DFT results

Calculations on Mg2Hg2SeTe3 (space group Pmm2) with PBE yield an electron band mass of 0.06 m_0.
With PBE, we obtain for KYMo2O6 (space group P-6m2) (in the unit cell of KYMn2O6) a calculated bandgap energy of 0.00 eV.
Calculations on Li2NbOsS6 (space group R-3) with LDA yield a N(E) within ~0.2 eV of EF of 0.721 states/eV per atom.
With SevenNet-0 (machine-learned potential), we obtain for CrFeHgZn (space group P4mm) (remark: not the ground state; without LO-TO splitting) a highest Γ-point phonon frequency of 193 cm-1.
Calculations on ZrTe (zirconium monotelluride) (space group F-43m) with MACE-MPA-0 (machine-learned potential) yield a ΔE relative to Pnma of 828.9 meV per atom.
Calculations on ordered Ga0.75Al0.25N (space group P3m1) (+1% (0001) biaxial strain, out-of-plane dimension fixed) with HSE06@PBE yield a calculated smallest valence-to-conduction band gap at the same k-point of 3.710 eV. Measurements on Ga0.75Al0.25N (alloy, P63mc) find a band gap of 3.95 eV (film, 106 nm, 300 K, spectroscopic ellipsometry).
With PBEsol, we obtain for Zn4Se3O (space group Cm) a calculated bandgap energy of 0.00 eV.
With AM05, we obtain for RuRh (space group C2) a N(E) within ~0.2 eV of EF of 0.912 states/eV per atom.
With PBEsol, we obtain for an atomically thin sheet of Ta2SiSe2 a work function of 4.77 eV.
With HSE06, we obtain for SnO2 (stannic oxide) (space group P4_2/mnm) (in the unit cell of RuO2) a calculated bandgap energy of 4.46 eV. Measurements on unstrained SnO2 (P42/mnm) find a band gap of 3.5 eV (approximate).
Calculations on spinel FeCr2S4 (space group Fd-3m) (at 2.5 GPa) with PBEsol yield a maximum site-projected spin moment of 2.923 μ_B. Measurements on FeCr2S4 (Fd-3m) at ambient pressure find an ordered moment of 3.69 μB (for Fe, 4 K, neutron powder diffraction).
Calculations on Pb2CoZnS4 (space group P4/mmm) (at 3 gigapascals) with WC yield a N(E) within ~0.2 eV of EF of 0.560 states/eV per atom, a DOS spin polarization near EF of -71.17 % and a maximum site-projected spin moment of 1.310 μ_B.
Calculations on MoCoSi (space group F-43m) (in the unit cell of HfCoSi) with PBEsol (remark: doubtful) yield a DOS spin polarization near EF of 57.48 %.
Calculations on Li8VO6 (space group R-3) ((0001) biaxial strain, ε = +2.25%) with r2SCAN (remark: doubtful) yield a DOS spin polarization near EF of 100 %.
Calculations on SrSnSi2 (space group P4/mmm) (at 0.5 GPa) with r2SCAN yield a mean atomic volume of 22.8 A^3/atom.
Calculations on NaHMn2O5 (space group Cm) with BLYP (remark: not the ground state) yield a N(E) within ~0.2 eV of EF of 0.234 states/eV per atom, a DOS spin polarization near EF of 33.70 % and a maximum site-projected spin moment of 2.833 μ_B.
Calculations on RbLaTiO4 (space group I4mm) with PBE yield a calculated smallest valence-to-conduction band gap at the same k-point of 2.532 eV.
Calculations on ordered Hf0.5Ti0.5N (space group P4/mmm) (sheared by +3% between the [110] and [001] axes) with PBE yield a N(E) within ~0.4 eV of EF of 0.384 states/eV per atom, an energy relative to the unstrained structure of 4.335 meV per atom and a τ of 4.222 GPa.
With PBEsol, we obtain for willemite-II silicon nitride a static dielectric constant ε0 of 9.6. When Si3N4 (amorphous) is measured, the static permittivity is 7.5 (298 K).
Calculations on Sc6InN7 (space group R-3m) with PBEsol yield a unit-cell parameter a of 3.183 Å, a lattice parameter c of 54.26 Å, a mass density of 5.051 g cm⁻³ and a mean NN distance of 2.239 Å.
With WC, we obtain for LaAlP2 (space group P3m1) a mean atomic volume of 27.1 A^3/atom.
With PBE, we obtain for SrPbTiSnO6 (space group Pmmm) (at 2.5 GPa) (remark: doubtful) a hole eff. mass (directional harmonic avg.) of 0.604 m_0.
Calculations on an atomically thin sheet of HfSe2 (hafnium diselenide) (strained -0.5% along both in-plane axes) with PBE yield a calculated bandgap energy of 0.92 eV.
With PBEsol, we obtain for LaY3O6 (space group Cm) (+0.8% uniaxial strain along [001]) (remark: doubtful) an electron band mass of 1.03 m_0.